In experiments on In0.5Al0.5P (zincblende random alloy, F-43m), the smallest direct gap is 2.6 eV (film, low-temperature optical absorption). At the GW (G0W0@PBEsol) level, CuPt-ordered InAlP2 (R3m) shows a calculated band gap E<sub>g</sub> of 1.96 eV.